Computed values

Q: What does r²SCAN give for orthorhombic Gd<sub>2</sub>TiO<sub>5</sub>?
A: The phonon mean free path at 50% cumulative lattice thermal conductivity at room temperature (BTE, r2SCAN) is 71.9 nm and the 4ph scattering rate Γ<sub>4ph</sub> normalised by the total rate for heat-carrying modes at room temperature (BTE with r2SCAN force constants) is 3.0 %.

Task: estimate the r²SCAN result for hexagonal Ni<sub>3</sub>GaGe<sub>2</sub> [#191].
Answer: formation energy from the elements -0.31 eV per atom

Q: What does optB86b-vdW give for trigonal NaSi<sub>2</sub> [#164]?
A: The atomic volume is 21.9 Å3/atom.

Q: What does self-consistent phonons (a learned potential corrected by r2SCAN+U, on DFT's structure as the potential relaxed it when warm) give for tetragonal BiFeO<sub>4</sub> [#109]?
A: The minimum temperature with no imaginary phonon modes in SCPH with an r2SCAN+U-corrected interatomic potential is 0.0 K, the anharmonicity metric σ calculated by SCPH at room temperature with a potential corrected against r2SCAN+U (zero-point motion omitted) is 0.21, the lowest static phonon frequency among cell-doubling modes, from SCPH at room temperature using an r2SCAN+U-corrected interatomic potential is 60 cm⁻¹, the SCPH-renormalized static frequency of the softest optical phonon at q = 0 and T = 300 K in an ML potential corrected to r2SCAN+U is 90 cm⁻¹, the static frequency of the softest zone-centre optic mode, when that mode is polar, from SCPH at room temperature using an r2SCAN+U-corrected interatomic potential is 90 cm⁻¹ and the lowest static phonon frequency in the supercell at room temperature (SCPH, potential corrected to r2SCAN+U) is 49 cm⁻¹.

Task: estimate the r²SCAN result for the (112) surface of LuHfAu4 [P4/mmm].
Answer: surface energy 1.55 J m⁻²

Q: What does r²SCAN give for the (105) surface of Fe8Co3Pt [I4/mmm]?
A: The surface energy is 2.68 J m⁻².

Q: What does HSE06 give for monoclinic ZrSi<sub>2</sub>O<sub>6</sub> [#15]?
A: The computed smallest direct band-gap energy E<sub>g</sub>,dir is 6.88 eV.

Q: What does Boltzmann equation in the hybrid HSE06 give for monoclinic KCaMoReO<sub>8</sub> [#13] (temperature: 300)?
A: The Tr(κ<sub>ph</sub>)/3 at room temperature at the HSE06 level is 0.92 W/m·K, the lowest directional lattice thermal conductivity at room temperature from the Boltzmann transport equation with HSE06 is 0.60 W/m·K, the κ<sub>L</sub>,max/κ<sub>L</sub>,min at room temperature (HSE06, BTE) is 2.00, the mean frequency-normalised phonon linewidth at room temperature from HSE06 Boltzmann transport is 5.65 % and the off-diagonal share of the lattice thermal conductivity at room temperature in an HSE06 BTE calculation is 35.04 %.

Q: What does r²SCAN give for the (103) face of tetragonal La<sub>2</sub>BiO<sub>2</sub> [#139]?
A: The work function Φ is 2.81 eV.

Task: estimate the r²SCAN result for hexagonal CaInSn [#186].
Answer: ρ 5.10 g/cm3, energy above the convex hull of competing phases 77 meV atom⁻¹, atomization energy per atom 3.08 eV per atom and total DOS at the Fermi energy 0.21 per eV per atom

Task: estimate the HSE06 result for tetragonal ordered PrDyBiO<sub>4</sub>Br<sub>0.5</sub>Cl<sub>0.5</sub> [#99].
Answer: formation energy from the elements -2.68 eV per atom

Task: estimate the r²SCAN result for LiVO3 [P21].
Answer: low-frequency dielectric constant 6.1
In the lab, LiVO3 (C2/c) shows a static permittivity of 20 (single crystal, along Z).

Task: estimate the r2SCAN+U+rVV10 result for tetragonal CuMg<sub>3</sub>O<sub>4</sub> [#139].
Answer: formation energy from the elements -2.46 eV per atom

Q: What does Boltzmann equation in PET-MAD, on a structure that the potential relaxed and DFT didn't give for MgHf6TiCo6NiSb8 [R3m] (temperature: 300)?
A: The relative coherence contribution to the lattice thermal conductivity at room temperature (BTE, machine-learned potential) is 5.53 %, the relative weight of the four-phonon channel in the scattering of phonons that carry heat, from MLIP-based Boltzmann transport at room temperature is 4.7 %, the Λ<sub>50</sub> at room temperature (phonon BTE, MLIP) is 37.8 nm, the κ<sub>ph</sub>(300 K) along a from Boltzmann transport with a machine-learned force field is 6.35 W/m·K, the lattice contribution to the thermal conductivity along b at room temperature (Boltzmann transport, ML interatomic potential) is 6.35 W/m·K and the c-axis lattice thermal conductivity at room temperature from the Boltzmann transport equation with a machine-learned potential is 1.83 W/m·K.

Task: estimate the r2SCAN+rVV10 result for Cs2Nb(O2)F5 [Fmm2].
Answer: atomic volume 20.2 Å3/atom

Task: estimate the r²SCAN result for the (101) face of monoclinic In<sub>5</sub>S<sub>7</sub> [#12].
Answer: work function Φ 5.08 eV

Task: estimate the r2SCAN with independent particles and HSE06's gap result for In3Ir4Sb3Te6 [R3] (gap: HSE06, wavelength: 589, thickness: 500).
Answer: polarization anisotropy of the absorption onset 0.14 eV, abs. coeff. (589 nm) 28.89 per μm, theoretical maximum solar cell efficiency for a film 500 nm thick 21.7 % and high-frequency dielectric constant ε<sub>∞</sub> in the independent-particle approximation 18.12

Q: What does Boltzmann equation in PET-OMat, on a structure that the potential relaxed and DFT didn't give for orthorhombic NiPt<sub>3</sub>O<sub>4</sub> [#69] (temperature: 300)?
A: The direction-averaged lattice thermal conductivity at room temperature from the phonon BTE with a machine-learning interatomic potential is 57.21 W/m·K, the highest principal lattice thermal conductivity at room temperature from the Peierls–Boltzmann equation with a machine-learned force field is 78.21 W/m·K, the lattice contribution to the thermal conductivity at room temperature, minimized over direction (Boltzmann equation, ML interatomic potential) is 42.39 W/m·K, the ratio of κ<sub>L</sub> along the most conductive direction to that along the least conductive at room temperature (Boltzmann transport, ML interatomic potential) is 1.84, the Tr(κ<sub>L</sub>)/3 of the isotope-pure crystal at room temperature from the phonon Boltzmann equation with an ML interatomic potential is 59.59 W/m·K and the mean relative phonon linewidth at room temperature (BTE, machine-learning potential) is 0.42 %.

Task: estimate the r²SCAN result for the (11-1) face of monoclinic HfO<sub>2</sub>.
Answer: ionization potential (IP) 6.83 eV

Task: estimate the r2SCAN+rVV10 result for the (102) surface of K2Cu3Se3 [C2/m].
Answer: work function Φ 3.91 eV

Task: estimate the HSE06 result for orthorhombic Na<sub>2</sub>BeF<sub>4</sub> [#40].
Answer: computed band gap E<sub>g</sub> 9.06 eV

Task: estimate the Meep, on r2SCAN with the gap of HSE06 result for orthorhombic Ca<sub>5</sub>Al<sub>2</sub>Sb<sub>6</sub> [#55] (gap: HSE06, wavelength: 365, period: 100, width: 30, height: 200).
Answer: WGP transmission T (λ = 365 nm) 49 %

Q: What does DD-r2SCANH with spin-orbit coupling give for tetragonal TlInSe<sub>2</sub> [#140]?
A: The excess of the smallest direct bandgap over the fundamental bandgap at the DD-r2SCANH level is 0.00 eV.

Q: What does r2SCAN+rVV10 give for the (201) face of orthorhombic Cs<sub>2</sub>Te<sub>2</sub> [#55]?
A: The surface energy is 0.29 J m⁻².

Q: What does a switching path (energies and Berry phases in r2SCAN+U) give for rhombohedral CaPbFeNbO<sub>6</sub> [#146]?
A: The intrinsic coercive field is 1.8 MV/cm.

Q: What does r²SCAN give for monoclinic GdBiFe<sub>2</sub>O<sub>6</sub> [#11]?
A: The computed band gap E<sub>g</sub> is 1.64 eV.
Experiment gives GdBiFe2O6 (alloy, Pnma) a band gap of 1.8 eV (UV-vis absorption).

Q: What does ensemble Monte Carlo (on r2SCAN's valleys corrected by HSE06, with an input set by hand) give for tetragonal ordered BeTe<sub>0.25</sub>Se<sub>0.75</sub> [#121] (bands: hse06, direction: fastest, kelvin: 300, field: 100, length: 50, deformation: 1.22) (remark: with an input chosen by hand)?
A: The electron peak velocity v<sub>peak</sub> is 1.59 10⁷ cm/s, the applied field needed to bring electrons to 90% of their highest drift velocity is 110 kV/cm, the electron drift velocity reduction from E<sub>peak</sub> to 2E_peak is 9 %, the drift velocity of electrons in an electric field of 100 kV/cm is 1.41 10⁷ cm/s, the ensemble-averaged electron energy at a field strength of 100 kV/cm is 0.092 eV and the transient electron drift velocity averaged over the initial 50 nm at 100 kV/cm is 1.35 10⁷ cm/s.

Task: estimate the r2SCAN+rVV10, from the optical spectrum result for tetragonal Zn<sub>3</sub>SiAs<sub>4</sub> [#121].
Answer: conduction-electron plasma energy 3.94 eV

Task: estimate the HSE06 result for KAgZn2As2Se6 [I222].
Answer: computed smallest direct band-gap energy E<sub>g</sub>,dir 2.10 eV

Task: estimate the HSE06 result for tetragonal Li<sub>14</sub>Mg<sub>4</sub>Cd<sub>2</sub>ZnSi<sub>7</sub>Te<sub>28</sub> [#82].
Answer: computed band gap E<sub>g</sub> 2.50 eV

Task: estimate the r2SCAN+rVV10 result for the (100) face of tetragonal Li<sub>2</sub>Ca<sub>4</sub>SbAsO<sub>2</sub> [#123].
Answer: surface energy 1.06 J m⁻²

Q: What does r²SCAN give for triclinic MgSc<sub>5</sub>Ti<sub>13</sub>N<sub>20</sub> [#1]?
A: The net spin moment is 0.00 μ_B/atom.